SrZnO2 (P4/mmm); hybrid DFT (HSE06) (remark: doubtful); theoretical minimum direct energy gap 0.952 eV [observed: SrZnO2 (Pnma): band gap = 3.95 eV (nanostructure, optical absorption edge)]
LiCu3ZrTe4 (P-43m), +1.2% shear strain between [001] and [110]; HSE03; theoretical minimum direct energy gap 2.462 eV; median photon energy of the optical transitions 4.846 eV
TiGeO4 (I-4m2); MS0; theoretical minimum direct energy gap 3.218 eV
LuSb2O4Cl (P4/mmm); hybrid DFT (HSE06); theoretical minimum direct energy gap 2.339 eV